Computed values

MgGaF$_5$ (C222$_1$, No. 20), temperature: 300 by Boltzmann equation in the hybrid HSE06 -> mean phonon thermal conductivity at room temperature from Boltzmann transport with the HSE06 hybrid functional 5.28 W m-1 K-1, HSE06-BTE phonon thermal conductivity at room temperature, minimised over all directions 4.81 W m-1 K-1, lattice thermal conductivity anisotropy ratio κ$_{max}$/κ$_{min}$ at room temperature (BTE, HSE06) 1.26, HSE06-BTE average phonon linewidth normalized by frequency at room temperature 2.28 %, relative weight of the Wigner coherence term in κ$_{lat}$ at room temperature (BTE with the HSE06 hybrid functional) 9.60 %
Sc3AgS (Cmcm), temperature: 300 by Boltzmann equation in the hybrid HSE06 (remark: without scattering by electrons; metallic, and in good metals electrons carry most of the heat; the lattice part leaves out scattering by electrons, so may be too high) -> mean phonon thermal conductivity at room temperature from Boltzmann transport with the HSE06 hybrid functional 4.13 W m-1 K-1, smallest eigenvalue of the HSE06 κ$_l$ tensor at room temperature 2.84 W m-1 K-1, maximum-to-minimum directional phonon thermal conductivity ratio at room temperature from HSE06 1.73
dolomite-type MgSn(BO$_3$)$_2$, temperature: 300, grain: 1000 by Boltzmann equation in the hybrid HSE06 -> mean phonon thermal conductivity at room temperature from Boltzmann transport with the HSE06 hybrid functional 14.19 W m-1 K-1, HSE06-BTE phonon thermal conductivity at room temperature, minimised over all directions 10.73 W m-1 K-1, lattice thermal conductivity anisotropy ratio κ$_{max}$/κ$_{min}$ at room temperature (BTE, HSE06) 1.48, HSE06-BTE average phonon linewidth normalized by frequency at room temperature 0.86 %, relative weight of the Wigner coherence term in κ$_{lat}$ at room temperature (BTE with the HSE06 hybrid functional) 1.81 %, average lattice thermal conductivity at room temperature for a grain size of 1000 nm (BTE, HSE06) 12.70 W m-1 K-1
TaVO$_4$ (I4$_1$md, No. 109), temperature: 300 by Boltzmann equation in the hybrid HSE06 (remark: without scattering by spins) -> mean phonon thermal conductivity at room temperature from Boltzmann transport with the HSE06 hybrid functional 12.56 W m-1 K-1, HSE06-BTE phonon thermal conductivity at room temperature, minimised over all directions 12.23 W m-1 K-1, lattice thermal conductivity anisotropy ratio κ$_{max}$/κ$_{min}$ at room temperature (BTE, HSE06) 1.04
CdZn2Te3 (Cc), temperature: 300 by Boltzmann equation in the hybrid HSE06 -> mean phonon thermal conductivity at room temperature from Boltzmann transport with the HSE06 hybrid functional 6.44 W m-1 K-1, HSE06-BTE phonon thermal conductivity at room temperature, minimised over all directions 6.07 W m-1 K-1, lattice thermal conductivity anisotropy ratio κ$_{max}$/κ$_{min}$ at room temperature (BTE, HSE06) 1.13, HSE06-BTE average phonon linewidth normalized by frequency at room temperature 1.12 %, relative weight of the Wigner coherence term in κ$_{lat}$ at room temperature (BTE with the HSE06 hybrid functional) 1.76 %
MgCd$_2$O$_3$ (Cmc2$_1$, No. 36), temperature: 300 by Boltzmann equation in the hybrid HSE06 -> mean phonon thermal conductivity at room temperature from Boltzmann transport with the HSE06 hybrid functional 11.07 W m-1 K-1, HSE06-BTE phonon thermal conductivity at room temperature, minimised over all directions 9.08 W m-1 K-1, lattice thermal conductivity anisotropy ratio κ$_{max}$/κ$_{min}$ at room temperature (BTE, HSE06) 1.46, HSE06-BTE average phonon linewidth normalized by frequency at room temperature 1.21 %, relative weight of the Wigner coherence term in κ$_{lat}$ at room temperature (BTE with the HSE06 hybrid functional) 1.43 %
CuAlSiSe$_4$ (I$\bar{4}$, No. 82), temperature: 300 by Boltzmann equation in the hybrid HSE06 -> mean phonon thermal conductivity at room temperature from Boltzmann transport with the HSE06 hybrid functional 5.12 W m-1 K-1, HSE06-BTE phonon thermal conductivity at room temperature, minimised over all directions 4.60 W m-1 K-1, lattice thermal conductivity anisotropy ratio κ$_{max}$/κ$_{min}$ at room temperature (BTE, HSE06) 1.34, HSE06-BTE average phonon linewidth normalized by frequency at room temperature 1.64 %
Mg$_2$HgZnS$_4$ (I$\bar{4}$2m, No. 121), temperature: 300 by Boltzmann equation in the hybrid HSE06 -> mean phonon thermal conductivity at room temperature from Boltzmann transport with the HSE06 hybrid functional 4.97 W m-1 K-1, HSE06-BTE phonon thermal conductivity at room temperature, minimised over all directions 3.77 W m-1 K-1, lattice thermal conductivity anisotropy ratio κ$_{max}$/κ$_{min}$ at room temperature (BTE, HSE06) 1.48, HSE06-BTE average phonon linewidth normalized by frequency at room temperature 1.82 %, relative weight of the Wigner coherence term in κ$_{lat}$ at room temperature (BTE with the HSE06 hybrid functional) 2.88 %
Tm$_6$MnSn$_2$S$_{14}$ (P3, No. 143), temperature: 300 by Boltzmann equation in the hybrid HSE06 (remark: without scattering by spins) -> mean phonon thermal conductivity at room temperature from Boltzmann transport with the HSE06 hybrid functional 0.86 W m-1 K-1, HSE06-BTE phonon thermal conductivity at room temperature, minimised over all directions 0.75 W m-1 K-1, lattice thermal conductivity anisotropy ratio κ$_{max}$/κ$_{min}$ at room temperature (BTE, HSE06) 1.45
MgGa2SnN4 (Pc), temperature: 300, grain: 20 by Boltzmann equation in the hybrid HSE06 -> mean phonon thermal conductivity at room temperature from Boltzmann transport with the HSE06 hybrid functional 62.10 W m-1 K-1, HSE06-BTE phonon thermal conductivity at room temperature, minimised over all directions 58.29 W m-1 K-1, lattice thermal conductivity anisotropy ratio κ$_{max}$/κ$_{min}$ at room temperature (BTE, HSE06) 1.12, HSE06-BTE average phonon linewidth normalized by frequency at room temperature 0.39 %, relative weight of the Wigner coherence term in κ$_{lat}$ at room temperature (BTE with the HSE06 hybrid functional) 0.20 %, directionally averaged HSE06 κ$_L$ at room temperature with 20 nm grains 6.51 W m-1 K-1
Sc2MoO6 (P321), temperature: 300 by Boltzmann equation in the hybrid HSE06 -> mean phonon thermal conductivity at room temperature from Boltzmann transport with the HSE06 hybrid functional 2.85 W m-1 K-1, HSE06-BTE phonon thermal conductivity at room temperature, minimised over all directions 2.84 W m-1 K-1, lattice thermal conductivity anisotropy ratio κ$_{max}$/κ$_{min}$ at room temperature (BTE, HSE06) 1.01, HSE06-BTE average phonon linewidth normalized by frequency at room temperature 4.41 %, relative weight of the Wigner coherence term in κ$_{lat}$ at room temperature (BTE with the HSE06 hybrid functional) 27.96 %
Pb$_3$GeO$_8$ (Immm, No. 71), temperature: 300 by Boltzmann equation in the hybrid HSE06 -> mean phonon thermal conductivity at room temperature from Boltzmann transport with the HSE06 hybrid functional 8.05 W m-1 K-1, HSE06-BTE phonon thermal conductivity at room temperature, minimised over all directions 6.54 W m-1 K-1, lattice thermal conductivity anisotropy ratio κ$_{max}$/κ$_{min}$ at room temperature (BTE, HSE06) 1.54, HSE06-BTE average phonon linewidth normalized by frequency at room temperature 2.62 %, relative weight of the Wigner coherence term in κ$_{lat}$ at room temperature (BTE with the HSE06 hybrid functional) 5.24 %
SrCu2O3 (Cmmm), temperature: 300 by Boltzmann equation in the hybrid HSE06 (remark: without scattering by spins) -> mean phonon thermal conductivity at room temperature from Boltzmann transport with the HSE06 hybrid functional 7.69 W m-1 K-1, HSE06-BTE phonon thermal conductivity at room temperature, minimised over all directions 4.22 W m-1 K-1, lattice thermal conductivity anisotropy ratio κ$_{max}$/κ$_{min}$ at room temperature (BTE, HSE06) 2.51
BiMg$_2$FeO$_6$ (R3, No. 146), temperature: 300 by Boltzmann equation in the hybrid HSE06 (remark: without scattering by spins) -> mean phonon thermal conductivity at room temperature from Boltzmann transport with the HSE06 hybrid functional 8.12 W m-1 K-1, HSE06-BTE phonon thermal conductivity at room temperature, minimised over all directions 7.79 W m-1 K-1, lattice thermal conductivity anisotropy ratio κ$_{max}$/κ$_{min}$ at room temperature (BTE, HSE06) 1.13
cochromite (cobalt chromite), temperature: 300 by Boltzmann equation in the hybrid HSE06 (remark: without scattering by spins) -> mean phonon thermal conductivity at room temperature from Boltzmann transport with the HSE06 hybrid functional 54.83 W m-1 K-1, HSE06-BTE phonon thermal conductivity at room temperature, minimised over all directions 54.83 W m-1 K-1, lattice thermal conductivity anisotropy ratio κ$_{max}$/κ$_{min}$ at room temperature (BTE, HSE06) 1.00
HgGa$_4$P$_4$Se (R3m, No. 160), temperature: 300 by Boltzmann equation in the hybrid HSE06 -> mean phonon thermal conductivity at room temperature from Boltzmann transport with the HSE06 hybrid functional 5.66 W m-1 K-1, HSE06-BTE phonon thermal conductivity at room temperature, minimised over all directions 1.54 W m-1 K-1, lattice thermal conductivity anisotropy ratio κ$_{max}$/κ$_{min}$ at room temperature (BTE, HSE06) 5.02, HSE06-BTE average phonon linewidth normalized by frequency at room temperature 1.72 %, relative weight of the Wigner coherence term in κ$_{lat}$ at room temperature (BTE with the HSE06 hybrid functional) 1.75 %
Ag$_2$HgSiTe$_2$Se$_2$ (C2, No. 5), temperature: 300 by Boltzmann equation in the hybrid HSE06 -> mean phonon thermal conductivity at room temperature from Boltzmann transport with the HSE06 hybrid functional 0.499 W m-1 K-1, HSE06-BTE phonon thermal conductivity at room temperature, minimised over all directions 0.44 W m-1 K-1, lattice thermal conductivity anisotropy ratio κ$_{max}$/κ$_{min}$ at room temperature (BTE, HSE06) 1.20, HSE06-BTE average phonon linewidth normalized by frequency at room temperature 7.49 %, relative weight of the Wigner coherence term in κ$_{lat}$ at room temperature (BTE with the HSE06 hybrid functional) 21.27 %
alpha-manganese sulfate, temperature: 300 by Boltzmann equation in the hybrid HSE06 (remark: without scattering by spins) -> mean phonon thermal conductivity at room temperature from Boltzmann transport with the HSE06 hybrid functional 2.80 W m-1 K-1, HSE06-BTE phonon thermal conductivity at room temperature, minimised over all directions 2.46 W m-1 K-1, lattice thermal conductivity anisotropy ratio κ$_{max}$/κ$_{min}$ at room temperature (BTE, HSE06) 1.40
CuHgMn$_2$O$_6$ (C2/m, No. 12), temperature: 300 by Boltzmann equation in the hybrid HSE06 (remark: without scattering by spins) -> mean phonon thermal conductivity at room temperature from Boltzmann transport with the HSE06 hybrid functional 26.73 W m-1 K-1, HSE06-BTE phonon thermal conductivity at room temperature, minimised over all directions 7.78 W m-1 K-1, lattice thermal conductivity anisotropy ratio κ$_{max}$/κ$_{min}$ at room temperature (BTE, HSE06) 6.17
Ba$_3$ZnO$_4$ (R$\bar{3}$c, No. 167), temperature: 300 by Boltzmann equation in the hybrid HSE06 -> mean phonon thermal conductivity at room temperature from Boltzmann transport with the HSE06 hybrid functional 1.57 W m-1 K-1, HSE06-BTE phonon thermal conductivity at room temperature, minimised over all directions 1.55 W m-1 K-1, lattice thermal conductivity anisotropy ratio κ$_{max}$/κ$_{min}$ at room temperature (BTE, HSE06) 1.03, HSE06-BTE average phonon linewidth normalized by frequency at room temperature 5.90 %, relative weight of the Wigner coherence term in κ$_{lat}$ at room temperature (BTE with the HSE06 hybrid functional) 29.00 %
pyrochlore lutetium stannate, temperature: 300 by Boltzmann equation in the hybrid HSE06 -> mean phonon thermal conductivity at room temperature from Boltzmann transport with the HSE06 hybrid functional 2.32 W m-1 K-1, HSE06-BTE phonon thermal conductivity at room temperature, minimised over all directions 2.32 W m-1 K-1, lattice thermal conductivity anisotropy ratio κ$_{max}$/κ$_{min}$ at room temperature (BTE, HSE06) 1.00, HSE06-BTE average phonon linewidth normalized by frequency at room temperature 5.77 %, relative weight of the Wigner coherence term in κ$_{lat}$ at room temperature (BTE with the HSE06 hybrid functional) 26.14 %
Sn$_3$Se$_4$ (R$\bar{3}$m, No. 166), temperature: 300 by Boltzmann equation in the hybrid HSE06+D3 (remark: without scattering by electrons; metallic, and in good metals electrons carry most of the heat; the lattice part leaves out scattering by electrons, so may be too high) -> mean phonon thermal conductivity at room temperature from Boltzmann transport with the HSE06 hybrid functional 1.97 W m-1 K-1, HSE06-BTE phonon thermal conductivity at room temperature, minimised over all directions 0.56 W m-1 K-1, lattice thermal conductivity anisotropy ratio κ$_{max}$/κ$_{min}$ at room temperature (BTE, HSE06) 4.82
LuMoO4 (P-1), temperature: 300 by Boltzmann equation in the hybrid HSE06 -> mean phonon thermal conductivity at room temperature from Boltzmann transport with the HSE06 hybrid functional 7.05 W m-1 K-1, smallest eigenvalue of the HSE06 κ$_l$ tensor at room temperature 5.35 W m-1 K-1, lattice thermal conductivity anisotropy ratio κ$_{max}$/κ$_{min}$ at room temperature (BTE, HSE06) 1.55, HSE06-BTE average phonon linewidth normalized by frequency at room temperature 1.64 %, relative weight of the Wigner coherence term in κ$_{lat}$ at room temperature (BTE with the HSE06 hybrid functional) 3.67 %
gadolinium vanadate (I4$_1$/amd, No. 141), temperature: 300 by Boltzmann equation in the hybrid HSE06 (remark: without scattering by spins) -> mean phonon thermal conductivity at room temperature from Boltzmann transport with the HSE06 hybrid functional 7.69 W m-1 K-1, HSE06-BTE phonon thermal conductivity at room temperature, minimised over all directions 7.07 W m-1 K-1, lattice thermal conductivity anisotropy ratio κ$_{max}$/κ$_{min}$ at room temperature (BTE, HSE06) 1.26 [lab value: thermal conductivity 12.3 W/(m K) (along c, 300 K, steady-state longitudinal heat flow)]